According to DFT (PBE), PtCa4Sb2 [No. 123] has a mean atomic volume of 30 Å3/atom. According to r2SCAN meta-GGA, KSc2F7 [Cmmm] has a mean atomic volume of 14 Å3/atom. According to r²SCAN+U, FeTlO2 [No. 82] has a mean atomic volume of 17 Å3/atom. According to r2SCAN meta-GGA, TiSrSiO5 [No. 15] has a mean atomic volume of 12 Å3/atom. At the r2SCAN meta-GGA level, VUN2 [No. 62] shows a mean atomic volume of 12 Å3/atom. Experimentally, it has a volume of 11.57 Å³/atom (diffraction). According to r²SCAN+U, SrCrB2O6 [No. 2] has a mean atomic volume of 11 Å3/atom. According to r²SCAN+rVV10, ScLiSi [No. 216] has a mean atomic volume of 20 Å3/atom. At the r2SCAN meta-GGA level, RhTcGeAs [No. 11] shows a mean atomic volume of 15 Å3/atom. According to DFT (PBE), Au3Er [No. 221] has a mean atomic volume of 20 Å3/atom. According to r2SCAN meta-GGA, OsCr2KO6 [No. 20] has a mean atomic volume of 15 Å3/atom. At the r²SCAN+rVV10 level, TlNaO2 [No. 166] shows a mean atomic volume of 13 Å3/atom. According to r2SCAN meta-GGA, A15 AuTa3 has a mean atomic volume of 18 Å3/atom. Measurements on it find a volume of 17.78 Å³/atom (diffraction).